Calculated properties

1. C14H16N2O6 [P-1], at 8 GPa: r²SCAN+D3(BJ) mean atomic volume 6.7 Å³/atom; vs measured: C14H16N2O6 (P-1) at ambient pressure: volume = 9.51 Å³/atom (298 K, diffraction)
2. NiAs-type NbS: DFT (PBEsol) mean atomic volume 15.1 Å³/atom; vs measured: volume = 15.42 Å³/atom (diffraction)
3. ReWCr10 [P-1]: r²SCAN+rVV10 mean atomic volume 12.0 Å³/atom
4. monoclinic AsFCl₂ [Cm, monoclinic], 2 GPa: rev-vdW-DF2 mean atomic volume 22.0 Å³/atom
5. cubic Mg₃CuN [Pm3̄m, cubic]: PET-OMat-S (machine-learned potential) mean atomic volume 15.2 Å³/atom
6. zeta-Fe2N-type CV₂, under uniaxial strain of -2% in the [100] direction: DFT (PBEsol) mean atomic volume 10.6 Å³/atom; vs measured: unstrained CV2 (Pbcn): volume = 10.99 Å³/atom (diffraction)
7. AgAuS2 [C2/m], +0.75% biaxial strain in the (010) plane: r²SCAN+D3(BJ) mean atomic volume 20.2 Å³/atom
8. hexagonal RbCdCO₃F [P6̄m2, hexagonal]: r2SCAN meta-GGA mean atomic volume 14.7 Å³/atom; vs measured: RbCdCO3F (P-6c2): volume = 15.23 Å³/atom (293 K, diffraction)